Relaxed structures from a DFT study of interstitial Mg in HfO2 (Pca21)

They can include metastable forms and reference structures, such as a clean host or a free molecule. Learned potentials proposed many of the starting structures, and made any amorphous part.

A periodic cell (Hf32MgO64), relaxed in r2SCAN with forces of up to 0.31 eV/Å left:
97
Lattice="10.4923 0 0 5.2462 -10.0601 0 5.2462 0 -10.1175" pbc="T T T"
Hf 13.324 -6.18 -10.108
Hf 18.541 -6.185 -10.077
Hf 10.67 -3.899 -10.107
Hf 15.943 -3.825 -10.089
Hf 13.286 -1.217 -10.1
Hf 15.948 -8.864 -10
O 14.538 -9.891 -8.874
O 19.761 -9.9 -8.876
O 11.94 -5.223 -8.854
O 14.55 -4.844 -8.86
O 6.662 -0.177 -8.855
O 11.904 -0.209 -8.879
O 17.163 -5.212 -8.826
O 9.298 -4.826 -8.82
O 13.9 -7.217 -8.371
O 16.482 -7.887 -8.287
O 8.587 -7.199 -8.285
O 5.974 -2.855 -8.306
O 11.226 -2.869 -8.317
O 8.589 -2.176 -8.292
O 13.842 -2.198 -8.33
O 11.194 -7.898 -8.209
Hf 12.961 -8.874 -7.644
Hf 18.25 -8.913 -7.614
Hf 15.59 -6.18 -7.576
Hf 12.959 -3.857 -7.57
Hf 5.095 -1.174 -7.609
Hf 10.328 -1.199 -7.602
Hf 10.311 -6.219 -7.546
Hf 7.729 -3.859 -7.549
O 14.356 -9.871 -6.367
O 6.515 -0.225 -6.361
O 11.755 -0.223 -6.359
O 9.134 -9.866 -6.346
O 6.457 -5.228 -6.302
O 11.718 -5.209 -6.318
O 9.067 -4.872 -6.289
O 14.339 -4.845 -6.328
O 7.212 -7.917 -5.884
O 15.011 -7.217 -5.856
O 12.463 -7.89 -5.8
O 7.177 -2.85 -5.776
O 12.438 -2.842 -5.764
O 4.544 -2.181 -5.806
O 9.811 -2.167 -5.794
O 9.801 -7.203 -5.724
Hf 10.755 -8.915 -5.181
Hf 15.929 -8.898 -5.166
Hf 13.326 -6.203 -5.053
Hf 5.438 -3.867 -5.058
Hf 10.682 -3.832 -5.072
Hf 8.064 -1.155 -5.074
Hf 7.988 -6.282 -4.995
Hf 13.334 -1.145 -5.035
O 9.514 -9.974 -3.871
O 14.572 -9.83 -3.82
O 11.931 -5.189 -3.797
O 6.71 -5.13 -3.8
O 9.3 -4.796 -3.803
O 14.55 -4.849 -3.795
O 11.857 -0.167 -3.797
O 6.769 -0.127 -3.821
O 6.022 -7.606 -3.654
O 11.208 -7.812 -3.287
O 5.974 -2.856 -3.281
O 3.331 -2.168 -3.252
O 8.579 -2.161 -3.271
O 13.824 -7.189 -3.223
O 11.199 -2.866 -3.231
O 8.545 -7.177 -3.149
Hf 10.378 -6.001 -2.56
Hf 12.992 -8.887 -2.52
Mg 9.672 -8.592 -2.502
Hf 5.052 -6.252 -2.455
Hf 7.719 -3.855 -2.544
Hf 12.973 -3.835 -2.522
Hf 5.095 -1.293 -2.486
Hf 10.289 -1.178 -2.535
Hf 7.07 -8.778 -2.364
O 14.239 -9.95 -1.27
O 8.963 -9.889 -1.318
O 6.497 -5.233 -1.265
O 11.727 -5.202 -1.253
O 3.849 -4.803 -1.257
O 9.125 -4.836 -1.27
O 6.332 -0.075 -1.319
O 1.172 -0.347 -1.185
O 9.849 -7.289 -0.867
O 7.114 -2.824 -0.778
O 12.459 -7.889 -0.672
O 1.94 -2.885 -0.702
O 4.54 -2.189 -0.697
O 9.758 -2.215 -0.722
O 4.531 -7.079 -0.593
O 7.204 -7.887 -0.503
Hf 5.381 -8.855 -0.047
Hf 2.774 -1.161 -0.013

A periodic cell (Hf64MgO128), relaxed in r2SCAN with forces of up to 0.11 eV/Å left:
193
Lattice="0 10.0601 10.1175 0 10.0601 -10.1175 -10.4923 10.0601 0" pbc="T T T"
O -1.21 10.235 -8.851
O -3.817 14.9 -8.846
O -6.471 15.308 -8.83
O -9.051 19.951 -8.849
O -1.862 12.914 -8.311
O -7.167 17.949 -8.311
Hf -0.191 8.878 -7.572
Hf -2.823 11.253 -7.593
Hf -5.429 13.925 -7.569
Hf -8.045 16.27 -7.57
O -1.419 10.261 -6.329
O -4.04 14.927 -6.315
O -6.671 15.295 -6.306
O -9.283 19.939 -6.33
O -0.714 7.892 -5.781
O -3.311 12.243 -5.762
O -0.695 12.935 -5.76
O -8.587 17.279 -5.78
O -3.316 17.291 -5.758
O -5.956 17.952 -5.783
O -8.568 22.284 -5.752
O -5.939 12.95 -5.741
Hf -2.466 8.903 -5.061
Hf -5.063 11.247 -5.055
Hf -7.687 13.922 -5.06
Hf -10.333 16.281 -5.07
Hf -7.706 18.964 -5.071
Hf -10.326 21.297 -5.057
Hf -2.45 13.925 -5.042
Hf -5.07 16.287 -5.044
O -1.206 5.25 -3.802
O -3.818 9.889 -3.793
O -6.407 10.255 -3.781
O -1.211 10.258 -3.801
O -9.058 14.941 -3.793
O -3.831 14.915 -3.789
O -6.452 15.297 -3.79
O -1.202 15.29 -3.795
O -9.092 19.919 -3.801
O -3.907 19.982 -3.787
O -6.474 20.353 -3.821
O -9.073 24.946 -3.792
O -7.17 12.933 -3.253
O -7.179 17.967 -3.271
O -1.922 7.903 -3.25
O -4.536 12.249 -3.245
O -1.918 12.933 -3.243
O -9.796 17.258 -3.239
O -4.551 17.28 -3.234
O -1.926 17.946 -3.244
O -9.796 22.288 -3.241
O -7.172 22.968 -3.199
Hf -0.119 4.063 -2.552
Hf -2.802 6.23 -2.523
Hf -5.415 8.89 -2.518
Hf -0.181 8.895 -2.535
Hf -8.002 11.25 -2.514
Hf -2.794 11.246 -2.528
Hf -5.415 13.929 -2.531
Hf -0.17 13.92 -2.529
Hf -8.015 16.296 -2.518
Hf -2.813 16.264 -2.512
Hf -5.473 18.958 -2.519
Hf -8.063 21.276 -2.524
O -1.375 5.226 -1.261
O -4.049 9.881 -1.273
O -6.695 10.226 -1.261
O -1.431 10.247 -1.274
O -9.267 14.936 -1.252
O -4.041 14.897 -1.263
O -6.66 15.276 -1.267
O -1.415 15.281 -1.264
O -9.319 19.944 -1.27
O -6.733 20.265 -1.261
O -9.289 24.982 -1.257
O -4.084 19.812 -1.185
O -0.652 2.77 -0.85
O -8.619 27.377 -0.769
O -3.34 7.194 -0.709
O -5.951 7.886 -0.693
O -0.714 7.889 -0.721
O -8.552 12.244 -0.691
O -3.323 12.233 -0.717
O -5.951 12.909 -0.744
O -0.703 12.925 -0.729
O -3.323 17.239 -0.703
O -8.587 17.277 -0.723
O -5.991 17.912 -0.731
O -0.731 17.93 -0.708
O -8.575 22.294 -0.695
O -3.287 22.285 -0.478
O -5.992 23.102 -0.538
Hf -2.423 3.881 0.033
Hf -5.076 6.182 0.005
Hf -7.689 8.869 0.02
Hf -2.458 8.884 -0.013
Hf -5.075 11.239 -0.002
Hf -7.681 13.922 0.006
Hf -2.45 13.918 0.003
Hf -10.307 16.296 0.027
Hf -5.067 16.274 0.01
Hf -7.714 18.944 0.024
Hf -2.488 18.963 -0.001
Hf -10.329 21.304 0.002
Hf -5.123 21.338 -0.021
Hf -7.739 24 0.044
Hf -10.335 26.312 0.024
Hf -10.283 11.252 0.143
O -3.839 9.85 1.244
O -1.215 10.232 1.243
O -9.103 19.93 1.249
O -1.196 5.219 1.268
O -6.44 10.246 1.26
O -9.069 14.904 1.271
O -3.824 14.899 1.275
O -6.446 15.281 1.269
O -1.212 15.276 1.279
O -3.846 19.943 1.29
O -6.492 20.306 1.265
O -9.103 24.985 1.29
O -4.542 7.185 1.821
O -1.915 7.875 1.792
O -4.537 12.229 1.773
O -7.155 12.915 1.779
O -1.9 12.899 1.775
O -9.777 17.26 1.819
O -4.543 17.269 1.81
O -7.16 17.945 1.824
O -1.921 17.94 1.826
O -9.8 22.282 1.837
O -9.779 27.345 1.801
O -9.758 12.249 1.863
O -4.562 22.303 1.901
O -7.197 23.013 1.867
Hf -5.408 8.871 2.515
Hf -0.184 8.876 2.515
Hf -2.785 11.217 2.478
Hf -5.409 13.916 2.521
Hf -8.019 16.262 2.547
Hf -5.409 18.961 2.533
Hf -8.019 21.286 2.502
Hf -0.165 3.882 2.562
Hf -2.801 6.218 2.552
Hf -8.003 11.25 2.555
Hf -0.204 13.907 2.57
Hf -2.801 16.262 2.558
O -1.41 5.219 3.791
O -4.012 9.846 3.77
O -6.651 10.228 3.768
O -1.392 10.249 3.77
O -9.267 14.899 3.803
O -4.068 14.889 3.814
O -1.454 15.239 3.818
O -6.658 15.275 3.803
O -9.245 19.894 3.752
O -4.031 19.941 3.805
O -6.644 20.328 3.798
O -9.297 24.97 3.807
O -3.321 12.222 4.199
O -6.014 12.874 4.238
O -0.717 7.876 4.321
O -8.567 17.261 4.349
O -3.332 17.274 4.339
O -5.933 17.953 4.344
O -8.548 22.296 4.317
O -0.723 12.899 4.372
Hf -10.247 21.261 4.941
Hf -5.081 11.228 4.953
Hf -10.314 16.257 5.044
Hf -2.425 8.914 5.097
Hf -2.535 13.84 5.123
Hf -7.675 13.913 5.076
Hf -5.066 16.255 5.091
Hf -7.662 18.944 5.062
O -0.989 10.147 6.259
O -3.78 15.015 6.318
O -6.447 15.249 6.335
O -8.97 19.994 6.302
O -4.465 12.542 6.437
O -9.767 17.236 6.832
O -9.785 22.373 6.831
O -4.539 17.292 6.887
O -7.156 17.937 6.868
O -1.961 12.922 6.972
Hf -0.157 8.754 7.633
Mg -0.812 11.526 7.639
Hf -8.016 16.242 7.579
Hf -3.421 11.379 7.748
Hf -5.469 13.822 7.705
O -1.528 10.23 8.812
O -9.395 20.036 8.817
O -4.013 14.868 8.861
O -6.672 15.313 8.873

A periodic cell (Hf32MgO64, charge -1, atomic moments summing to 0.7 μB), relaxed in r2SCAN with forces of up to 0.41 eV/Å left:
97
Lattice="10.4923 0 0 5.2462 -10.0601 0 5.2462 0 -10.1175" pbc="T T T"
Hf 13.342 -6.185 -10.113
Hf 18.529 -6.183 -10.067
Hf 10.682 -3.904 -10.112
Hf 15.944 -3.824 -10.084
Hf 13.309 -1.227 -10.105
O 14.535 -9.891 -8.892
O 19.756 -9.904 -8.887
O 14.552 -4.846 -8.856
O 6.654 -0.192 -8.868
O 11.929 -5.244 -8.845
O 17.161 -5.205 -8.819
O 9.288 -4.829 -8.823
O 11.904 -0.227 -8.842
O 16.464 -7.885 -8.349
O 8.572 -7.194 -8.288
O 13.869 -7.201 -8.349
O 5.965 -2.856 -8.296
O 11.205 -2.887 -8.295
O 8.58 -2.178 -8.292
O 13.843 -2.208 -8.289
O 11.171 -7.915 -8.207
Hf 12.958 -8.876 -7.665
Hf 18.214 -8.903 -7.636
Hf 10.302 -6.214 -7.554
Hf 15.585 -6.211 -7.588
Hf 12.948 -3.872 -7.567
Hf 5.083 -1.173 -7.608
Hf 10.325 -1.191 -7.612
Hf 7.72 -3.856 -7.541
O 9.113 -9.865 -6.367
O 14.339 -9.874 -6.381
O 6.506 -0.219 -6.364
O 6.432 -5.225 -6.299
O 11.696 -5.214 -6.302
O 9.05 -4.866 -6.29
O 14.318 -4.849 -6.315
O 11.734 -0.219 -6.345
O 17.674 -7.906 -5.913
O 14.994 -7.22 -5.86
O 12.456 -7.887 -5.826
O 9.759 -7.204 -5.756
O 7.171 -2.843 -5.768
O 12.433 -2.833 -5.764
O 4.55 -2.164 -5.78
O 9.797 -2.16 -5.788
Hf 10.731 -8.886 -5.21
Hf 15.904 -8.899 -5.173
Hf 10.685 -3.818 -5.067
Hf 8.053 -1.145 -5.071
Hf 7.959 -6.277 -4.998
Hf 13.31 -6.215 -5.033
Hf 5.43 -3.864 -5.032
Hf 13.33 -1.133 -5.04
O 9.464 -9.91 -3.89
O 14.548 -9.841 -3.843
O 6.727 -5.099 -3.807
O 11.958 -5.138 -3.789
O 14.56 -4.866 -3.781
O 9.307 -4.789 -3.806
O 6.709 -0.139 -3.809
O 11.85 -0.131 -3.799
O 6.044 -7.573 -3.698
O 11.19 -7.71 -3.404
O 8.575 -2.152 -3.258
O 3.348 -2.142 -3.255
O 13.812 -7.223 -3.209
O 5.973 -2.84 -3.241
O 11.211 -2.837 -3.233
O 8.521 -7.17 -3.144
Hf 10.395 -5.968 -2.555
Hf 12.891 -8.9 -2.469
Mg 9.72 -8.536 -2.504
Hf 7.716 -3.842 -2.527
Hf 13.002 -3.81 -2.515
Hf 5.129 -1.2 -2.499
Hf 10.293 -1.145 -2.541
Hf 7.09 -8.734 -2.386
Hf 5.034 -6.31 -2.424
O 9.034 -9.892 -1.316
O 14.296 -9.92 -1.282
O 6.5 -5.284 -1.274
O 3.853 -4.825 -1.254
O 9.14 -4.814 -1.271
O 11.743 -5.194 -1.246
O 6.551 -0.392 -1.187
O 1.219 -0.326 -1.216
O 9.841 -7.246 -0.865
O 12.47 -7.915 -0.674
O 1.948 -2.881 -0.695
O 7.185 -2.946 -0.684
O 4.551 -2.209 -0.711
O 9.788 -2.199 -0.723
O 4.526 -7.089 -0.556
O 7.228 -7.914 -0.483
Hf 5.392 -8.868 -0.059
Hf 10.739 -8.953 -0.005
Hf 2.802 -1.164 -0.015

A periodic cell (Hf64MgO128, charge -1, atomic moments summing to 0.7 μB), relaxed in r2SCAN with forces of up to 0.12 eV/Å left:
193
Lattice="0 10.0601 10.1175 0 10.0601 -10.1175 -10.4923 10.0601 0" pbc="T T T"
O -1.219 10.236 -8.876
O -3.818 14.895 -8.86
O -6.475 15.301 -8.839
O -9.059 19.926 -8.819
O -1.888 12.929 -8.301
O -7.167 17.936 -8.279
Hf -0.189 8.894 -7.596
Hf -2.82 11.249 -7.616
Hf -5.439 13.919 -7.577
Hf -8.057 16.259 -7.574
O -1.425 10.262 -6.345
O -4.05 14.922 -6.328
O -6.687 15.285 -6.305
O -9.295 19.94 -6.322
O -0.719 7.899 -5.789
O -3.322 12.241 -5.777
O -0.699 12.932 -5.771
O -8.589 17.28 -5.783
O -3.32 17.286 -5.769
O -5.954 17.955 -5.777
O -8.584 22.292 -5.77
O -5.95 12.943 -5.747
Hf -2.469 8.903 -5.078
Hf -5.076 11.24 -5.066
Hf -2.456 13.923 -5.061
Hf -10.334 16.289 -5.081
Hf -5.073 16.279 -5.052
Hf -7.709 18.965 -5.083
Hf -10.331 21.299 -5.064
Hf -7.705 13.905 -5.045
O -1.209 5.257 -3.819
O -3.826 9.889 -3.812
O -6.43 10.233 -3.815
O -1.216 10.258 -3.814
O -3.826 14.919 -3.802
O -9.047 14.982 -3.799
O -6.446 15.289 -3.789
O -1.205 15.29 -3.804
O -9.094 19.921 -3.806
O -3.913 19.991 -3.805
O -6.477 20.356 -3.833
O -9.08 24.947 -3.798
O -1.928 7.909 -3.26
O -4.545 12.241 -3.256
O -1.925 12.928 -3.261
O -7.176 17.972 -3.278
O -1.916 17.96 -3.256
O -7.186 12.92 -3.241
O -9.801 17.269 -3.241
O -4.546 17.285 -3.246
O -9.8 22.285 -3.248
O -7.177 22.961 -3.211
Hf -0.117 4.093 -2.556
Hf -2.808 6.236 -2.535
Hf -5.425 8.903 -2.535
Hf -0.185 8.897 -2.543
Hf -8.088 11.239 -2.474
Hf -2.798 11.242 -2.544
Hf -5.424 13.916 -2.535
Hf -0.178 13.92 -2.54
Hf -8.01 16.306 -2.524
Hf -2.801 16.275 -2.527
Hf -5.464 18.965 -2.536
Hf -8.068 21.274 -2.53
O -1.375 5.261 -1.273
O -4.032 9.867 -1.289
O -6.642 10.249 -1.279
O -1.429 10.25 -1.288
O -9.255 14.934 -1.255
O -4.044 14.899 -1.277
O -6.66 15.28 -1.272
O -1.419 15.274 -1.279
O -9.317 19.941 -1.279
O -6.726 20.264 -1.275
O -9.297 24.946 -1.269
O -4.054 19.821 -1.218
O -0.66 2.813 -0.853
O -3.339 7.185 -0.715
O -5.94 7.872 -0.716
O -0.709 7.896 -0.724
O -8.536 12.209 -0.686
O -3.333 12.23 -0.739
O -5.944 12.923 -0.734
O -0.713 12.916 -0.744
O -3.323 17.237 -0.711
O -8.586 17.277 -0.727
O -5.984 17.917 -0.743
O -0.716 17.92 -0.722
O -8.577 22.285 -0.7
O -8.551 27.252 -0.689
O -3.272 22.266 -0.492
O -5.997 23.087 -0.538
Hf -2.399 3.87 0.013
Hf -5.071 6.169 -0.005
Hf -7.669 8.849 0.009
Hf -2.459 8.879 -0.028
Hf -10.246 11.165 0.02
Hf -5.085 11.225 -0.025
Hf -7.684 13.919 0.003
Hf -2.457 13.919 -0.016
Hf -10.309 16.295 0.02
Hf -5.07 16.268 -0.003
Hf -7.715 18.944 0.012
Hf -2.467 18.957 -0.014
Hf -10.334 21.302 -0.008
Hf -5.113 21.33 -0.037
Hf -7.746 24 0.036
Hf -10.324 26.315 0.011
O -3.845 9.847 1.227
O -6.448 10.237 1.248
O -1.221 10.227 1.226
O -9.107 19.925 1.24
O -6.493 20.303 1.248
O -1.189 5.213 1.256
O -9.065 14.91 1.264
O -3.831 14.896 1.261
O -6.452 15.276 1.256
O -1.222 15.274 1.263
O -3.852 19.932 1.268
O -9.112 24.963 1.291
O -1.912 12.896 1.75
O -4.545 7.183 1.808
O -1.919 7.87 1.782
O -9.769 12.248 1.81
O -4.55 12.223 1.761
O -7.163 12.915 1.774
O -9.783 17.263 1.813
O -4.553 17.263 1.801
O -7.166 17.945 1.809
O -1.927 17.94 1.815
O -9.813 22.276 1.824
O -9.797 27.328 1.815
O -4.572 22.294 1.885
O -7.204 23.006 1.858
Hf -0.16 3.854 2.54
Hf -2.802 6.207 2.538
Hf -5.419 8.863 2.51
Hf -0.19 8.878 2.508
Hf -2.794 11.217 2.46
Hf -8.039 11.251 2.53
Hf -5.418 13.909 2.507
Hf -0.215 13.911 2.549
Hf -8.027 16.265 2.541
Hf -2.807 16.262 2.542
Hf -5.416 18.957 2.521
Hf -8.029 21.284 2.49
O -1.406 10.244 3.746
O -9.254 19.895 3.749
O -1.416 5.221 3.784
O -4.021 9.846 3.754
O -6.666 10.231 3.755
O -9.277 14.904 3.796
O -4.079 14.888 3.801
O -1.466 15.246 3.802
O -6.668 15.275 3.791
O -4.039 19.938 3.787
O -6.654 20.323 3.779
O -9.317 24.963 3.808
O -3.335 12.222 4.176
O -6.023 12.878 4.231
O -0.717 7.882 4.317
O -0.755 12.896 4.328
O -8.573 17.263 4.343
O -3.342 17.278 4.324
O -5.949 17.953 4.336
O -8.555 22.294 4.288
Hf -5.09 11.225 4.932
Hf -10.272 21.282 4.915
Hf -10.316 16.265 5.05
Hf -2.428 8.914 5.087
Hf -2.551 13.84 5.107
Hf -7.684 13.92 5.066
Hf -5.079 16.254 5.086
Hf -7.675 18.953 5.063
O -1.036 10.194 6.232
O -3.778 15.027 6.298
O -6.453 15.244 6.325
O -9.03 19.981 6.316
O -4.46 12.553 6.405
O -9.809 22.47 6.713
O -9.769 17.244 6.853
O -4.546 17.297 6.874
O -7.167 17.936 6.87
O -1.98 12.936 6.964
Hf -0.126 8.831 7.61
Mg -0.779 11.574 7.621
Hf -8.024 16.241 7.59
Hf -3.405 11.396 7.713
Hf -5.475 13.804 7.707
O -1.457 10.223 8.808
O -4.005 14.855 8.844
O -6.66 15.286 8.859
O -9.189 19.738 8.932

A periodic cell (Hf32MgO64, charge -1, net moment 1 μB), relaxed in HSE06 with forces of up to 0.18 eV/Å left:
97
Lattice="10.4923 0 0 5.2462 -10.0601 0 5.2462 0 -10.1175" pbc="T T T"
Hf 13.345 -6.191 -10.116
Hf 18.525 -6.181 -10.067
Hf 10.682 -3.905 -10.115
Hf 15.945 -3.822 -10.086
Hf 13.312 -1.23 -10.106
O 14.526 -9.888 -8.892
O 19.747 -9.903 -8.884
O 14.546 -4.846 -8.856
O 6.646 -0.197 -8.869
O 11.922 -5.251 -8.846
O 17.154 -5.203 -8.817
O 9.279 -4.824 -8.823
O 11.896 -0.233 -8.842
O 16.462 -7.884 -8.35
O 8.566 -7.185 -8.283
O 13.865 -7.194 -8.345
O 5.964 -2.859 -8.296
O 11.201 -2.893 -8.294
O 8.576 -2.174 -8.292
O 13.842 -2.207 -8.287
O 11.162 -7.922 -8.201
Hf 12.954 -8.873 -7.668
Hf 18.208 -8.903 -7.641
Hf 10.301 -6.212 -7.555
Hf 15.586 -6.212 -7.586
Hf 12.949 -3.873 -7.569
Hf 5.084 -1.174 -7.608
Hf 10.322 -1.193 -7.615
Hf 7.719 -3.853 -7.54
O 9.118 -9.86 -6.369
O 14.342 -9.871 -6.386
O 6.512 -0.22 -6.366
O 6.441 -5.227 -6.297
O 11.706 -5.217 -6.3
O 9.059 -4.86 -6.287
O 14.327 -4.845 -6.313
O 11.741 -0.222 -6.347
O 17.673 -7.907 -5.917
O 14.993 -7.22 -5.857
O 12.46 -7.889 -5.824
O 9.76 -7.197 -5.755
O 7.171 -2.845 -5.765
O 12.435 -2.837 -5.764
O 4.551 -2.159 -5.777
O 9.797 -2.155 -5.787
Hf 10.73 -8.883 -5.21
Hf 15.902 -8.902 -5.178
Hf 10.683 -3.818 -5.069
Hf 8.052 -1.143 -5.073
Hf 7.96 -6.279 -5.001
Hf 13.313 -6.214 -5.036
Hf 5.428 -3.864 -5.031
Hf 13.329 -1.134 -5.045
O 9.449 -9.899 -3.89
O 14.539 -9.841 -3.849
O 6.722 -5.103 -3.805
O 11.954 -5.14 -3.792
O 14.552 -4.868 -3.778
O 9.298 -4.79 -3.804
O 6.693 -0.142 -3.809
O 11.843 -0.13 -3.8
O 6.059 -7.564 -3.712
O 11.196 -7.708 -3.408
O 3.343 -2.138 -3.257
O 8.571 -2.149 -3.259
O 13.809 -7.224 -3.206
O 5.968 -2.845 -3.237
O 11.207 -2.84 -3.232
O 8.526 -7.169 -3.138
Hf 10.395 -5.969 -2.557
Hf 12.892 -8.905 -2.471
Mg 9.727 -8.531 -2.51
Hf 7.713 -3.843 -2.526
Hf 13.003 -3.811 -2.516
Hf 5.124 -1.198 -2.508
Hf 10.289 -1.142 -2.545
Hf 7.1 -8.727 -2.396
Hf 5.036 -6.325 -2.418
O 9.047 -9.882 -1.317
O 14.302 -9.913 -1.278
O 6.511 -5.295 -1.272
O 3.857 -4.823 -1.253
O 9.146 -4.811 -1.268
O 11.75 -5.197 -1.246
O 6.554 -0.393 -1.191
O 1.225 -0.317 -1.221
O 9.849 -7.247 -0.866
O 12.473 -7.925 -0.671
O 7.19 -2.956 -0.677
O 1.953 -2.884 -0.694
O 4.553 -2.201 -0.713
O 9.792 -2.193 -0.727
O 7.242 -7.939 -0.469
O 4.536 -7.082 -0.539
Hf 5.386 -8.867 -0.051
Hf 10.74 -8.957 0.001
Hf 2.803 -1.163 -0.016

A periodic cell (Hf32MgO64, charge -1, net moment 1 μB), relaxed in DD-RSH-CAM with forces of up to 0.14 eV/Å left:
97
Lattice="10.4923 0 0 5.2462 -10.0601 0 5.2462 0 -10.1175" pbc="T T T"
Hf 15.986 -8.952 -10.111
Hf 13.34 -6.19 -10.11
Hf 18.522 -6.183 -10.059
Hf 10.68 -3.903 -10.111
Hf 15.942 -3.819 -10.079
Hf 13.307 -1.231 -10.1
O 14.534 -9.897 -8.89
O 19.754 -9.914 -8.878
O 14.555 -4.856 -8.855
O 6.656 -0.184 -8.864
O 11.931 -5.236 -8.844
O 17.162 -5.19 -8.815
O 9.288 -4.836 -8.822
O 11.905 -0.219 -8.837
O 16.473 -7.873 -8.358
O 13.875 -7.202 -8.355
O 8.576 -7.194 -8.29
O 11.212 -2.881 -8.306
O 5.974 -2.848 -8.307
O 8.587 -2.18 -8.303
O 13.853 -2.215 -8.297
O 11.173 -7.911 -8.21
Hf 12.958 -8.87 -7.659
Hf 18.211 -8.9 -7.631
Hf 15.588 -6.213 -7.58
Hf 12.951 -3.868 -7.563
Hf 5.087 -1.175 -7.601
Hf 10.326 -1.192 -7.61
Hf 10.303 -6.214 -7.548
Hf 7.723 -3.85 -7.535
O 9.113 -9.87 -6.363
O 14.338 -9.88 -6.383
O 6.505 -0.208 -6.362
O 6.432 -5.215 -6.297
O 11.696 -5.203 -6.298
O 9.05 -4.871 -6.287
O 14.317 -4.856 -6.312
O 11.732 -0.208 -6.342
O 17.66 -7.896 -5.923
O 14.984 -7.226 -5.863
O 12.448 -7.88 -5.829
O 9.752 -7.209 -5.764
O 7.162 -2.837 -5.778
O 12.425 -2.829 -5.773
O 4.543 -2.167 -5.786
O 9.789 -2.166 -5.799
Hf 10.729 -8.884 -5.201
Hf 15.898 -8.898 -5.168
Hf 10.68 -3.816 -5.06
Hf 8.052 -1.146 -5.068
Hf 7.959 -6.281 -4.995
Hf 13.308 -6.214 -5.03
Hf 5.427 -3.863 -5.025
Hf 13.328 -1.136 -5.038
O 9.462 -9.909 -3.885
O 14.548 -9.859 -3.849
O 6.734 -5.092 -3.81
O 11.956 -5.136 -3.785
O 14.557 -4.877 -3.779
O 9.309 -4.803 -3.8
O 6.705 -0.134 -3.807
O 11.847 -0.123 -3.799
O 6.066 -7.559 -3.709
O 11.189 -7.715 -3.403
O 8.582 -2.16 -3.269
O 3.355 -2.148 -3.266
O 8.535 -7.183 -3.151
O 13.812 -7.231 -3.216
O 5.98 -2.837 -3.248
O 11.216 -2.832 -3.241
Hf 12.897 -8.908 -2.464
Mg 9.723 -8.537 -2.51
Hf 10.396 -5.976 -2.549
Hf 7.716 -3.843 -2.522
Hf 13.003 -3.809 -2.509
Hf 5.13 -1.202 -2.5
Hf 10.291 -1.145 -2.537
Hf 7.102 -8.729 -2.396
Hf 5.031 -6.326 -2.416
O 9.051 -9.887 -1.318
O 14.296 -9.925 -1.275
O 6.499 -5.285 -1.274
O 3.848 -4.833 -1.251
O 9.138 -4.823 -1.267
O 11.74 -5.185 -1.242
O 6.553 -0.388 -1.182
O 1.219 -0.306 -1.215
O 9.839 -7.256 -0.878
O 12.466 -7.918 -0.679
O 1.943 -2.872 -0.703
O 7.181 -2.949 -0.69
O 4.544 -2.209 -0.725
O 9.781 -2.201 -0.735
O 7.23 -7.926 -0.481
O 4.521 -7.088 -0.546
Hf 5.381 -8.864 -0.042
Hf 2.801 -1.159 -0.013
